Simulation summary

Formula, Symmetry, System, experiment, Theory, Remark, Result
HfSn4S8Se2, P3m1, -, -, r2SCAN, doubtful: it includes the strain energy of another functional's geometry, E_f -0.7 eV/atom
MnBr2, R-3m, -, -, rev-vdW-DF2, not the ground state, volume per atom 27 Å³ per atom
Sn3SO6, -, ultrathin sheet, -, PBE0@PBE, -, calculated band gap Eg 3.8 eV
PbLi2Sn, Fm-3m, -, -, PBE0, -, calculated band gap Eg 0.0 eV
NaLiNb2O6, R3, at 1.5 GPa, -, PBE, -, volume per atom 12 Å³ per atom
WSO6, P4mm, -, -, r2SCAN, doubtful, electron effective mass m* 0.57 m_e
RbMn3VO9, P-6c2, -, -, PBE+U, -, magnetization M 0.6 μB/atom
hexagonal cadmium selenide, -, ε_biax = +0.8% in the (0001) plane, unstrained CdSe (P63mc): band gap = 1.74 eV (300 K), HSE06@PBE, -, calculated band gap Eg 1.4 eV
cubic strontium fluoride, Fm-3m, -, volume = 16.26 Å³/atom (diffraction), revPBE, -, volume per atom 17 Å³ per atom
CdHgTe2, P3m1, under an applied pressure of 1 GPa, -, PBE, -, min. optical phonon freq. at Γ (imag. as negative) 23.05 cm-1
Ga2TeSe, P3m1, -1.6% biaxial strain in the (0001) plane, -, PET-OMat-S+D3(BJ) (machine-learned potential), -, volume per atom 27 Å³ per atom
cubic tungsten trioxide, -, "under biaxial strain of +1.6% in the (111) plane, other dimensions fixed", "unstrained WO3 (P21/c): smallest direct gap = 3.5 eV (direct optical gap, photoelectrochemical)", HSE06@PBE, -, calculated lowest direct band-gap energy E_dir 3.090 eV
Co4N, Pm-3m, -, a = 3.738 Å, PBEsol, -, crystal density 8.394 g/cm³; average nearest-neighbor distance ⟨dNN⟩ 1.987 Å; unit-cell edge length a 3.669 Å; first-shell ⟨d⟩ at the Co site 2.341 Å
hexagonal close-packed lead, -, -, -, LDA, -, DOS near EF (about ±0.2 eV) 0.531 states/eV per atom
Li4InVO6, Cm, -, -, PET-OMat-S (machine-learned potential), -, volume per atom 12 Å³ per atom
copper, I4/mmm, under an applied pressure of 9 GPa, -, PBE, -, DOS near EF (about ±0.2 eV) 0.304 states/eV per atom; Fermi-surface average of vF 10.93 10⁵ m/s; enthalpy relative to hcp 27.84 meV per atom
Pb2SbNbO6, Pmm2, -, -, WC, doubtful: it includes the strain energy of another functional's geometry, E_f -1.7 eV/atom
FeCoB2, Imma, -, -, PBE, doubtful: it includes the strain energy of another functional's geometry, E_f -0.3 eV/atom
PbHgS2, I4/mcm, -, -, r2SCAN+rVV10, -, E_f -0.4 eV/atom
NaMg2Ta3O10, P4/mmm, -, -, PBE, -, E_f -2.5 eV/atom
ScAlN2, P-3m1, -, -, LDA, doubtful: it includes the strain energy of another functional's geometry, E_f -1.9 eV/atom
TlNaTiF6, F-43m, fixed KNaTiF6 cell, -, r2SCANh, -, calculated lowest direct band-gap energy E_dir 4.680 eV
α-aluminum fluoride, -, fixed GaF3 cell, -, optB88-vdW, -, C33 155.5 GPa; C44 63.87 GPa; Hill-averaged Poisson ratio -0.154; longitudinal wave speed cL in a polycrystal 5.491 km s⁻¹; vt (polycrystal) 4.134 km s⁻¹; Debye characteristic temperature from elastic data 588.4 K
Al6P3As2Sb, C2, under +3.6% shear between [010] and [001], -, PBE+D3(BJ), -, reciprocal of the direction-averaged inverse hole effective mass 0.279 m_e